DFT results

BN (boron nitride) (F-43m, cubic)
functional: revTPSS
E_f: -1.19 eV/atom
experimental value: formation enthalpy = -266.9 kJ/mol (powder, 298.15 K, fluorine bomb calorimetry)

Ag8SiS6 (Pna21, orthorhombic)
functional: revTPSS
remark: it relaxed far from the starting structure
E_f: -0.14 eV/atom

RbY(TeO3)2 (Pnma, orthorhombic)
functional: DFT-HSE06
E_f: -1.92 eV/atom

wurtzite copper hydride
functional: LAK
E_f: 0.09 eV/atom
experimental value: formation enthalpy = 5.1 kcal/mol (298 K)

celestine (SrSO4) (Pnma)
functional: DFT-HSE06
E_f: -2.31 eV/atom
experimental value: formation enthalpy = -345.3 kcal/mol (celestite, 298 K)

Ce3Pd3Bi4 (I-43d, cubic)
functional: vdW-DF2
E_f: -0.76 eV/atom

tetragonal zirconium trialuminide
functional: revPBE
E_f: -0.48 eV/atom
experimental value: formation enthalpy = -206.4 kJ/mol (D023 tetragonal (tI16), 298 K, solution calorimetry in liquid Al)

rock-salt ScN (Fm-3m)
functional: revTPSS
E_f: -2.04 eV/atom
experimental value: formation enthalpy = -284.5 kJ/mol, or -1.474 eV/atom (single crystal, 298 K)

Be2C (Fm-3m)
functional: DFT-HSE06
E_f: -0.29 eV/atom
experimental value: formation enthalpy = -117.2 kJ/mol (298 K)

α-zinc phosphide (P42/nmc, tetragonal)
functional: DFT-HSE06
E_f: -0.28 eV/atom
experimental value: formation enthalpy = -160 kJ/mol (298 K, thermochemical tables)

antifluorite diberyllium boride
functional: DFT (LDA)
E_f: 0.05 eV/atom
experimental value: formation enthalpy = -16.7 kcal/mol (298 K)

δ-AuSn (P63/mmc, hexagonal), r²SCAN-relaxed geometry
functional: RPA
remark: from white Sn
E_f: -0.15 eV/atom
experimental value: formation enthalpy = -30.1 kJ/mol (NiAs type, 298 K)